Calculated properties

Formula	Symmetry	lab value	Functional	Remark	Volume [Å³ per atom]
Sn3TeSe3	No. 11	-	MACE-MPA-0 (machine-learned potential)	-	30.6
Li2CaI4	C2/m	-	SevenNet-0 (machine-learned potential)	-	38.0
Cd5S2SeTe2	Cm	-	r2SCAN	-	29.7
Rh12Nb3Hf	No. 229	-	PBEsol	-	14.3
ordered PbSe0.75Te0.25	No. 123	-	PET-MAD-S 1.6 (machine-learned potential)	-	31.1
β-lead(II) oxide	No. 57	volume = 19.22 Å³/atom (diffraction)	rev-vdW-DF2	-	19.6
Pb2MgS3	No. 164	-	PET-MAD-S 1.6 (machine-learned potential)	-	23.6
ScTeS2	P21/m	-	rev-vdW-DF2	-	21.1
Al5Ru4Ge	No. 65	-	PBEsol	-	13.5
BiLa2Mg2SbO	No. 63	-	HSE06	-	23.7
Rh2Si	No. 62	-	r²SCAN+rVV10	-	13.0
Cu2Pd3Ni3Pt4	No. 139	-	HISS	doubtful	13.9
ordered Hg0.5Zn0.5S0.25Te0.75	No. 1	-	r2SCAN	-	29.5
Au4Zr	No. 139	-	PET-OMAD-S (machine-learned potential)	-	17.8
YScO3 (yttrium scandate)	No. 148	-	MACE-MPA-0+D3(BJ) (machine-learned potential)	-	13.1
Cd4Mg2Te3Se3	No. 1	-	HSE06	-	31.2
BiSbTe2O7	No. 5	-	r2SCAN	-	16.5
Ag5Zr	No. 123	-	r2SCAN	-	18.1
Bi2Ag3Rb2Cs	No. 166	-	PBEsol	-	34.4
Ag2La2O5	No. 12	-	SevenNet-0 (machine-learned potential)	-	15.6
Al2ZnCu2	No. 59	-	PBEsol	-	14.3
ZnMg5O6	No. 115	-	SevenNet-0 (machine-learned potential)	-	15.0
CuScBaTe3	No. 11	-	SevenNet-l3i5+D3(BJ) (machine-learned potential)	-	29.5
SnRbKI6	No. 7	-	PBEsol+D3(BJ)	doubtful: it relaxed to a cell whose proportions differ from the given one's by over 8%	37.4
AgScP2Se6	No. 163	-	r²SCAN+D3(BJ)-ATM	-	24.5
Cu2Ag2TeO6	No. 12	-	PBEsol	not the ground state	13.8
NiVBaAs2	No. 119	-	r2SCAN	-	21.2
ZrYGe	No. 139	-	r²SCAN+SOC	-	22.9
AlCrB	No. 10	-	PET-OMat-S (machine-learned potential)	-	11.7
VOBr2I	No. 12	-	rev-vdW-DF2	-	24.5
NbBiBa2O6	No. 12	-	HSE06	-	15.6
GeP	P-3m1	GeP (C2/m): volume = 20.75 Å³/atom (90 K, diffraction)	LDA	-	18.8